Simulation summary

Formula; Symmetry; System; Method; Volume [Å³/atom]; measured
R8 Ge; R-3; +2% biaxial strain in the (0001) plane; Tersoff (force field); 22.2; unstrained Ge (Fd-3m): volume = 22.64 Å³/atom (298 K, diffraction)
AlFe; Pm-3m, No. 221; -; RPBE; 12.3; volume = 12.32 Å³/atom (diffraction)